HSE06 gives Al3BNP3 (Cm) (+1% biaxial strain in the (010) plane) a calculated band gap of 0.8 eV. MACE-MPA-0+D3(BJ) (machine-learned potential) gives Zn4ScGaO7 (P63/mmc) a shear modulus (Hill average) of 52.08 GPa, a Young's modulus (Hill average) of 140.6 GPa, an elastic constant C11 of 236.3 GPa, an elastic constant C12 of 131.3 GPa, an elastic constant C13 of 102.7 GPa and an elastic constant C33 of 253.5 GPa. optB88-vdW predicts that CaYSeS (P4mm) has a density of states within about 0.2 eV of the Fermi level of 0.290 states/eV per atom. rVV10 predicts that LiVBr4 (P2/m) (spins up-up-down) has a largest spin moment on one atom of 1.900 μB and an energy relative to the parallel start of 10.15 meV per V atom. rVV10 gives C4H4GaI3N2 (P-1) (+0.8% biaxial strain in the (001) plane) a volume of 19 Å³/atom. Experiment gives unstrained C4H4GaI3N2 (P-1) a volume of 19.56 Å³/atom (123 K, diffraction). evGW0@r2SCAN gives ordered GeSe0.25Te0.75 (Pmc21) (+1.5% biaxial strain in the (001) plane) a calculated smallest direct gap of 0.630 eV. LDA gives Zn2Ga2S2Se3 (P-3m1) a hole mass (harmonic mean over directions) of 0.428 m_e. PET-OMat-S (machine-learned potential) predicts that CaFe5 (P6/mmm) has a bulk modulus of 83 GPa. HISS gives Mn4FePtPd4 (P4mm) (on the lattice of Mn4FePtNi4) a calculated band gap of 0.0 eV. PBEsol predicts that Cu2HPO4 (P1) (remark: doubtful) has a hole mass (harmonic mean over directions) of 3.004 m_e. HSE06 predicts that Tl6WO12 (R-3) has a calculated band gap of 1.4 eV. r2SCAN gives Mo2AlN (P63/mmc) (+1% biaxial strain in the (11-20) plane) a density of states within about 0.2 eV of the Fermi level of 0.601 states/eV per atom, an energy relative to the unstrained cell of 2.092 meV/atom and a mean in-plane stress, positive in tension of 3.325 GPa. PBEsol gives RbKTiCl6 (I-4) an energy of formation of -1.9 eV/atom. r2SCAN+rVV10 predicts that N-Nb2O5 (-2.4% biaxial strain in the (001) plane) (remark: doubtful: the cell isn't fully relaxed) has a volume of 13 Å³/atom. In the lab, unstrained Nb2O5 (C2/c) shows a volume of 11.91 Å³/atom (diffraction). HSE06 gives ordered In0.6Ga0.4Bi (P4/mmm) a calculated band gap of 0.0 eV. TPSS predicts that CrIr3 (Pm-3m) (+1.5% uniaxial strain along [111]) has a density of states within about 0.2 eV of the Fermi level of 0.718 states/eV per atom, a mean Fermi velocity of 5.685 10⁵ m/s, a spin polarisation near the Fermi level of 42.20 %, a largest spin moment on one atom of 1.866 μB, an energy relative to the unstrained cell of 6.087 meV/atom and a uniaxial stress, positive in tension of 9.403 GPa.